Computed values

According to r²SCAN, Ge1 Ni1 Zn1 in F4̄3m, No. 216 has a nickel 3d density of states at the Fermi energy per eV per nickel atom of 0.47, a zinc 3d density of states at the Fermi energy per eV per zinc atom of 0.018, a germanium 4s density of states at the Fermi energy per eV per germanium atom of 0.054 and a germanium 4p density of states at the Fermi energy per eV per germanium atom of 0.50. According to r²SCAN, Ba8Pd2Pt in C2/m has a product of resistivity and electron mean free path along the least favourable axis of 67.2 ×10⁻¹⁶ Ω m². As measured, Bi3SbO7 (P-1) has a band gap of 2.71 eV (powder, UV-vis diffuse reflectance). According to GW (G0W0@r²SCAN), Bi3SbO7 in P-1 has a calculated electronic band gap of 3.85 eV. At the r²SCAN level, Ag1 Ba6 Pd2 in P3̄1m, No. 162 shows an ε1 at 633 nm of -6.1 and an ε″(633 nm) of 7.9. At the r²SCAN shifted to the HSE06 gap level, B9 Cs1 H14 in P1̄, No. 2 shows a 589 nm refractive index along an indicatrix axis inclined at 17° to a of 1.73, a refractive index at 589 nm in a direction 20° from the b axis of 1.80 and a n(589 nm) at 23° from c of 1.83. According to r²SCAN, Ag2 Ba1 Pd4 in I4/mmm, No. 139 has a mean atomic volume of 19.0 Å3/atom. At the r²SCAN level, Ce3 Ru1 Sn6 in Cmcm, No. 63 shows a net magnetic moment μ of 0.00 μB per atom. According to r²SCAN+U, Fe4 O11 Sr4 in Cmmm, No. 65 has a B/G of 1.80, a compressional wave velocity of 6.96 km/s, a shear-wave speed cs of 3.93 km/s, an average speed of sound of 4.37 km/s, a ΘD of 565 K and a glass limit of κ_lat of 1.6 W/(m K). At the r²SCAN level, Ag1 Cr2 S4 in C2/m, No. 12 shows a product of resistivity and electron mean free path along the least favourable axis of 42.5 ×10⁻¹⁶ Ω m² and a spin polarization of the current of 66 %. At the r²SCAN level, Ni1 Ti1 Zr1 in P4/nmm, No. 129 shows a mean interband ε″ (800–2500 nm) of 31. At the r²SCAN level, C2 Nb1 Sc2 in C2/c, No. 15 shows a number of electrons in occupied 3d states per Sc atom of 1.7, a normalized first moment of the occupied Sc 3d projected density of states about EF of -2.19 eV, a number of electrons in occupied 4d states per Nb atom of 4.0, a number of electrons in occupied 2p states per C atom of 3.4 and a normalized first moment of the occupied C 2p projected density of states about EF of -3.02 eV. According to r²SCAN, Lu1 P1 Se4 in P1̄, No. 2 has a r²SCAN energy gap without spin-orbit interaction of 1.41 eV. At the r²SCAN level, Ag6 Al1 Y2 in P3̄m1, No. 164 shows a calculated electronic band gap of 0.00 eV. According to r²SCAN, Ga1 Mg1 O4 Sc1 in Imma, No. 74 has a modulus of rigidity of 94.5 GPa, a Young modulus of 241 GPa, a Poisson's coefficient ν of 0.28, a theoretical density of 4.42 g/cm^3, a bulk modulus (K) of 180 GPa and a universal elastic anisotropy (AU) of 0.21. According to r²SCAN+U, Cr3 F12 Mg1 Tl2 in R3̄m, No. 166 has a number of electrons in occupied 2p states per F atom of 5.7 and a normalized first moment of the occupied F 2p projected density of states about EF of -6.91 eV. According to r²SCAN, Au2 Pd1 Sr5 in I4/mcm, No. 140 has an average Bader volume per Sr atom of 24.3 Å³, an average Bader volume per Pd atom of 56.2 Å³ and an average Bader volume per Au atom of 40.7 Å³. According to HSE, Am1 K1 O12 W4 in P4/mmm, No. 123 has a max abs(m) in Am atomic spheres of 6.17 μB. At the r²SCAN level, rutile-type OsO₂ shows an average Bader volume per Os atom of 11.9 Å³ and an average Bader volume per O atom of 10.0 Å³. At the r²SCAN+rVV10 level, Ce1 Cl4 S4 in P1̄, No. 2 shows a net magnetic moment μ of 0.05 μB per atom. According to r²SCAN, Ag4 Al5 Cu1 Sr2 in Amm2, No. 38 has a density of states at the Fermi level of 0.30 per eV per atom. At the r²SCAN level, Ca3Cu2Ge3 in Cmcm shows an unscreened Drude plasma frequency ħω_p of 3.37 eV, a minimum principal-axis bare plasma energy ħω_p,min of 2.79 eV, a lowest plasmon energy of 13.95 eV, a percentage of solar radiation absorbed by an opaque slab of 52 %, a luminous transmittance of a 10 nm thick film of 26 % and a width of the photon-energy range with hyperbolic dispersion of 0.00 eV. According to r²SCAN+rVV10, Br1 F2 Y1 in R3̄m, No. 166 has an average electron effective mass of 2.10 m_0. According to r²SCAN, Ca2 Sr2 Zn1 in I4/mmm, No. 139 has a magnetisation μ0M of 0.010 T and a spin polarization at the Fermi level of -17 %. According to r²SCAN, Zr4Pd7Ga6 in Im-3m has an absolute value of eQV_zz/h at the gallium nucleus of 9.12 MHz and a highest Ga NQR frequency of 4.56 MHz.